Compound & Symmetry & Case & Theory & Magnetic moment [μB/atom] & lab value \\
\hline
Ti3Se4 & C2/m & +4.5% shear strain between [001] and [010] & r2SCAN meta-GGA & 0.5 & - \\
half-Heusler MnPtSn & - & +2% biaxial strain in the (111) plane & WC & 1.2 & unstrained MnPtSn (F-43m): net moment 1.14 μB/atom \\
calcium manganite (CaMnO$_3$) & R-3 & - & PBEsol+U & 0.0 & - \\
Dy$_2$KRbS$_4$ & C2/m & -2% biaxial strain in the (001) plane & DFT (PBE) & 1.2 & - \\